First-principles data

| compound | symmetry | experimental value | functional | remark | formation energy [eV per atom] |
|---|---|---|---|---|---|
| C54 TiSi2 | Fddd | formation enthalpy = -171 kJ/mol (solute-solvent drop calorimetry) | BLYP | doubtful: it includes the strain energy of another functional's geometry | -0.20 |
| monoclinic Al2 Ga1 In1 O6 | Cm | - | r²SCAN+D3(BJ) | doubtful: it includes the strain energy of another functional's geometry | -2.65 |
| Ti2CrN3 | Immm | - | GGA-PBEsol | - | -1.46 |
| antifluorite K2SnCl6 | - | formation enthalpy = -362.9 kcal/mol (single crystal) | GGA-PBEsol | - | -1.51 |
| TiIrSi2 | Pmn21 | - | r2SCAN meta-GGA | doubtful: it includes the strain energy of another functional's geometry | -0.61 |
| Zr3CN2 | P21/m | - | revTPSS | doubtful: it includes the strain energy of another functional's geometry | -1.63 |
| monoclinic Ge1 Hg4 Se8 Sn1 | C2 | - | PET-OMAD-S (machine-learned potential) | - | -0.25 |
| monoclinic Nb1 P4 Ta1 V2 | Cm | - | SevenNet-l3i5 (machine-learned potential) | - | -0.83 |